Crystal  Space group  System  Theory  Remark  Result  experiment
tetragonal Pt8Zr  #139  -  r²SCAN  -  a 8.449 Å; unit-cell edge length c 3.974 Å; density 19.34 g cm⁻³; mean nearest-neighbour distance 2.797 Å; mean interatomic distance between platinum and its 12 nearest neighbouring atoms 2.816 Å  a = 8.413, c = 3.955 Å (polycrystal, X-ray diffraction at room temperature)
CaTa2O6  C2/m  neutral Ca vacancy, 36-atom cell  HSE  -  theoretical widest band gap in the vicinity of the Fermi level 2.697 eV; theoretical energy separation between the highest filled and lowest empty states 2.215 eV; total spin magnetic moment of the cell 2 μ_B; max. atomic spin moment m_s 0.610 μ_B  undoped CaTa2O6 (phase not stated): band gap = 4.0 eV
orthorhombic AlGaAsSb  #25  (100)-oriented surface, 6.3 Å thick  r²SCAN  -  surface energy σ 0.73 J/m^2  -
rhombohedral InCuGe2O6  #146  Cd-on-Cu substitution (Cd_{Cu}), 1 out of 4  r²SCAN  -  substitution energy E_sub -0.74 eV  -
orthorhombic Ca2SrAs2P  #38  -  BEEF-vdW  doubtful: it includes the strain energy of another functional's geometry  formation enthalpy -1.09 eV per atom  -
trigonal Al3Ga2RuSc3  #157  Cd-on-Ga substitution (Cd_{Ga}), 1 out of 6  r²SCAN  -  density of states within about 0.4 eV of the Fermi energy 0.549 states/eV per atom  -
tetragonal TiErGe  #129  (100)-oriented surface, 4.0 Å thick  LDA  -  E_vac − E_F 3.04 eV  -
tetragonal WNbTa4  #123  (110)-oriented surface, 6.9 Å thick  PET-OMat-S (machine-learned potential)  -  surface energy σ 2.36 J/m^2  -
tetragonal Zn3Pd2Ti  #99  -  GGA-PBEsol  -  atomic volume 14.3 A^3/atom  -
rhombohedral AlCoLa2O6  #148  -  GGA-PBEsol  -  CBM effective mass 1.47 m_0  -
NiAl4  I4/mmm  -  r²SCAN  -  formation enthalpy -0.26 eV per atom  -
trigonal Ga6P4AsSb  #156  neutral P vacancy (V_{P}) (site 4 of 4), 36-atom host supercell, chemical potentials taken from the elemental phases  PBEsol+D3(BJ)  doubtful: it includes the strain energy of another functional's geometry  formation enthalpy 3.40 eV  -
orthorhombic Bi3Sb5O4S8  #44  -  r2SCAN+D4  doubtful: it includes the strain energy of another functional's geometry  ΔE_mix vs. P4/nmm Bi2OS2 and P4/nmm Sb2OS2 -15.05 meV atom⁻¹  -
B11 AgTi  #129  Pb-on-Ti substitution (Pb_{Ti}), 1 out of 16  r2SCAN+SOC  doubtful: it includes the strain energy of another functional's geometry  substitution energy E_sub 0.79 eV  -
IrIn2O6  Pnnm  (100) surface, 10.0 Å film  LDA  -  density of states within about 0.2 eV of the Fermi energy 0.603 states/eV per atom  -
orthorhombic Ca2GeS4  #70  (001)-oriented surface, 11.3 Å thick  HISS+SOC  doubtful: it includes the strain energy of another functional's geometry  surface energy σ 0.42 J/m^2  -